AsLi (P4/mmm, no. 123) by r2SCAN -> density of states within about 0.2 eV of the Fermi energy 0.235 states/eV per atom, average band velocity magnitude at EF 13.93 10⁵ m/s
hexagonal B2Re, at 1.5 GPa by PBEsol -> density of states within about 0.2 eV of the Fermi energy 0.211 states/eV per atom
rock-salt CHf (Fm-3m, no. 225) by r2SCAN -> density of states within about 0.2 eV of the Fermi energy 0.121 states/eV per atom
PdTe2 (P-3m1) by rev-vdW-DF2 -> density of states within about 0.2 eV of the Fermi energy 0.509 states/eV per atom, orientationally averaged unscreened plasma frequency 5.559 eV, bare in-plane plasma frequency ωp,ab 5.725 eV, unscreened plasma frequency along c 5.211 eV, mean ρ0 × λ over crystal directions 13.14 10⁻¹⁶ Ω m², product of resistivity and electron mean free path in the ab plane 12.53 10⁻¹⁶ Ω m²; vs measured: plasma energy = 4.5 eV (in the basal plane, 10 K, infrared reflectivity), plasma energy = 4.5 eV (roughly, in the basal plane, at a low temperature, from the optical conductivity's spectral weight, on a single crystal)
MnFeNi2 (I-4m2), +0.75% uniaxial strain along [100] by PBEsol (remark: not the ground state; doubtful: the cells may be in different spin or electronic states, so their differences needn't come from the stated change) -> density of states within about 0.2 eV of the Fermi energy 0.949 states/eV per atom, average band velocity magnitude at EF 2.381 10⁵ m/s, spin polarization P close to the Fermi level -20.73 %, maximum atom-resolved spin moment 3.035 Bohr magnetons, E(ε) − E(0) 5.146 meV/atom, applied uniaxial stress (σ > 0 for tension) 0.169 GPa
ordered Zr0.5Ti0.5Se2 (P-4m2, no. 115) by PBE -> density of states within about 0.2 eV of the Fermi energy 0.117 states/eV per atom
GePtSiV (Pm, no. 6), (001) biaxial strain, ε = +3% by SCAN -> density of states within about 0.2 eV of the Fermi energy 0.586 states/eV per atom
NiPd2PtSi4 (Pm, no. 6), (001) biaxial strain, ε = -0.75% by r2SCAN -> density of states within about 0.2 eV of the Fermi energy 0.285 states/eV per atom
PtW (Pmma, no. 51), (100) biaxial strain, ε = -2% by LDA -> density of states within about 0.2 eV of the Fermi energy 0.639 states/eV per atom, average band velocity magnitude at EF 4.194 10⁵ m/s, E(ε) − E(0) 28.27 meV/atom, average in-plane normal stress (+ tensile, − compressive) -15.96 GPa
MgHg3 (Pm-3m) by PBE -> density of states within about 0.2 eV of the Fermi energy 0.349 states/eV per atom, average band velocity magnitude at EF 11.51 10⁵ m/s
Mn3Ni3SbP2 (P-6), +2.4% biaxial strain in the (0001) plane, other dimensions held by PBE -> density of states within about 0.2 eV of the Fermi energy 0.848 states/eV per atom, spin polarization P close to the Fermi level -23.14 %, maximum atom-resolved spin moment 2.679 Bohr magnetons, E(ε) − E(0) 14.69 meV/atom, average in-plane normal stress (+ tensile, − compressive) 6.833 GPa
PrTiO2S (P4/mmm) by PBE (remark: not the ground state) -> density of states within about 0.2 eV of the Fermi energy 1.077 states/eV per atom, spin polarization P close to the Fermi level 73.64 %, maximum atom-resolved spin moment 2.194 Bohr magnetons
TiMoGe2 (P-6m2), +1.6% biaxial strain in the (0001) plane by optB88-vdW -> density of states within about 0.2 eV of the Fermi energy 0.734 states/eV per atom, average band velocity magnitude at EF 3.259 10⁵ m/s, E(ε) − E(0) 2.823 meV/atom, average in-plane normal stress (+ tensile, − compressive) 1.437 GPa
La3Tl (Pm-3m, no. 221), (001) biaxial strain, ε = +2.4% by vdW-DF-cx -> density of states within about 0.2 eV of the Fermi energy 1.417 states/eV per atom, average band velocity magnitude at EF 2.607 10⁵ m/s
WTi3N4 (P-3m1) by LDA -> density of states within about 0.2 eV of the Fermi energy 0.417 states/eV per atom
C4HfNbTa2 (I4/mmm, no. 139), (110) biaxial strain, ε = +0.75% by PBEsol -> density of states within about 0.2 eV of the Fermi energy 0.291 states/eV per atom, E(ε) − E(0) 2.534 meV/atom, average in-plane normal stress (+ tensile, − compressive) 4.998 GPa